According to r2SCAN meta-GGA, Ba2SrTeO6 (space group C2/m, No. 12) has a total magnetic moment per atom of 0.00 μB/atom.

At the r2SCANh level, MgBe8Cd7Si16As32 (space group I-4, No. 82) shows a total magnetic moment per atom of 0.00 μB/atom.

According to r2SCAN meta-GGA, the (11-20) surface of CoSn (space group P63/mmc) has a surface energy σ of 1.31 J m⁻².

At the r2SCAN+U level, the (110) surface of MgNiSi2O6 (space group C2/c) shows an adsorption energy for NH3 bound to a cationic metal or metalloid centre of -1.23 eV.

At the r2SCAN+rVV10 level, Ta2Pt3Se8 (space group Pbam, No. 55) shows a density ρ of 9.01 g/cm3, a formation energy ΔEcp relative to the most competing phases of -41 meV/atom and a cohesive energy of 5.07 eV/atom.

According to the study of adsorption in BEEF-vdW (on RPBE's structures), a (112)-oriented surface of Zr2N (space group I4_1/amd, No. 141) (slab: large) has a BEEF-vdW ensemble uncertainty in the H adsorption energy of 0.10 eV.

At the DFT (PBEsol) level, a (100)-oriented surface of orthorhombic magnesium germanium nitride (space group Pna2_1, No. 33) shows an IP of 4.89 eV.

According to RPBE, the (100) surface of cubic perovskite SrFeO3 (space group Pm-3m) has a RPBE E_ads(NH3, molecular) of -0.51 eV.

According to r2SCAN meta-GGA, RuBe8Ge3Si4P16 (space group I-4, No. 82) has a volume of 17.0 Å³ per atom.

At the r2SCAN+rVV10 level, a (111)-oriented surface of rock-salt indium monotelluride shows a surface energy σ of 0.40 J m⁻².

According to r2SCAN+rVV10, La6Sn3O2 (space group I4/mmm, No. 139) has a surface energy of the most stable facet and termination of 0.66 J m⁻² and a work function ϕ of the energetically favoured termination of the easiest-to-form crystal face of 2.88 eV.

According to r2SCAN+D4, Hg2SiO4 (space group Fddd, No. 70) has a B0 of 80 GPa.

At the r2SCAN meta-GGA level, interstitial Ga in MgTa2N4 (space group Cmcm) shows a relaxation volume Ω_rel of an interstitial gallium atom of 14.6 Å3 and a change in the cell's net magnetic moment due to a single gallium interstitial of 0.00 μ_B.

According to HSE06 hybrid DFT, CaGa2I6 (space group R-3, No. 148) has a calculated direct band gap of 3.14 eV.

According to r2SCAN+rVV10, Cs4TlBr6 (space group P4/mnc, No. 128) has an electron effective mass for density of states calculations of 1.35 mₑ, a valence-band DOS effective mass of 3.48 mₑ, a minimum energy separation to the next conduction band for states near the CBM of 0.00 eV, an effective electron mass mn* in the direction of lowest mass of 0.23 mₑ, an electron effective mass in the heaviest direction of 4.49 mₑ and an absolute CBM offset between spin channels of 0.00 eV.

According to r2SCAN+rVV10, cristobalite-type boron arsenate has a volume of 11.2 Å³ per atom. When BAsO4 (I-4) is measured, the volume is 11.26 Å³/atom (diffraction).

According to HSE06 hybrid DFT, MgBe2Se3 (space group Cc, No. 9) has a calculated direct band gap of 3.84 eV and a bandgap calculated with spin–orbit coupling (SOC) of 3.41 eV.

According to r2SCAN meta-GGA, a (100)-oriented surface of Na5V2N5 (space group C2/m, No. 12) has an IP of 1.76 eV.

At the HSE06 hybrid DFT level, CuBC4N4 (copper(I) tetracyanoborate) (space group P-43m, No. 215) shows a volume of 16.1 Å³ per atom.

According to RPBE, a (001)-oriented surface of Cu3Au4 (space group I4/mmm, No. 139) has a surface energy σ of 0.56 J m⁻².

According to r2SCAN meta-GGA, δ′-NbN (space group P63/mmc) has a surface energy of the most stable facet and termination of 2.15 J m⁻² and a work function ϕ of the energetically favoured termination of the easiest-to-form crystal face of 3.06 eV.

At the r2SCAN meta-GGA level, Sr6YSc(BO3)6 (space group R-3, No. 148) shows a volume of 12.6 Å³ per atom. Experimentally, Sr6YSc(BO3)6 (R-3) has a volume of 12.62 Å³/atom (diffraction).

According to r2SCAN meta-GGA, Rh4Cu (space group R-3m, No. 166) has an rms electron velocity at the Fermi level of 5.21 10⁵ m/s, an a-axis plasma energy ħω_p of 7.91 eV, a b-axis plasma energy ħω_p of 7.91 eV and a c-axis plasma energy ħω_p of 6.10 eV.

At the r2SCAN+rVV10 level, CsUBr6 (cesium hexabromouranate(V)) (space group R-3, No. 148) shows a B0 of 13 GPa.

At the r2SCAN+rVV10 level, a (101)-oriented surface of MgAl2Te4 (space group I-4, No. 82) shows a surface energy σ of 0.58 J m⁻².

According to r2SCAN+rVV10, Ba2Zn5Ge3 (space group Ibam, No. 72) has a Wulff shape elongation of 1.05, a flatness of the minimum-surface-energy crystal shape of 1.001, a dominant facet family's share of the equilibrium crystal shape (ECS) area of 25 %, an area-weighted mean surface energy from the Wulff construction of 0.95 J m⁻², a formation energy at a particle size of 5 nm of -0.270 eV/atom and an equilibrium crystal shape (ECS) sphericity Ψ of 0.96.

According to r2SCANh, Y16CuZn7S32 (space group P-43m, No. 215) (remark: the magnetic order is undecided) has a largest local moment of 0.53 μ_B and a saturation magnetic polarisation Js of 0.01 T.

According to r2SCAN0, YZn8Ti7F48 (space group R-3, No. 148) has a density ρ of 3.65 g/cm3 and a formation energy ΔEcp relative to the most competing phases of 49 meV/atom.

According to r2SCAN meta-GGA, AuGe15Te8Se8 (space group P1, No. 1) has a shear modulus of 17 GPa and a tensile modulus of 41 GPa.

According to r2SCAN meta-GGA, a (001)-oriented surface of Li2Au4In3 (space group C2/m, No. 12) has a work function Φ of 4.29 eV.

At the r2SCAN meta-GGA level, Sr2Sc2Ge2O (space group I4/mmm, No. 139) shows a density ρ of 4.48 g/cm3, a formation energy ΔEcp relative to the most competing phases of -78 meV/atom, a cohesive energy of 4.77 eV/atom and a total density of states (TDOS) at EF of 0.05 per eV per atom.

At the the study of a defect in DD-RSH-CAM (with r2SCAN's lattice and size correction) level, a germanium vacancy defect in ordered Ge0.25Si0.75 (space group P-4m2, No. 115) shows an acceptor charge transition level (CTL) of the defect above EV in DD-RSH-CAM of 0.70 eV, a separation of the deepest V_Ge level from EV or EC, whichever is closer (DD-RSH-CAM) of 0.19 eV and an EC − ED (DD-RSH-CAM) of 0.74 eV.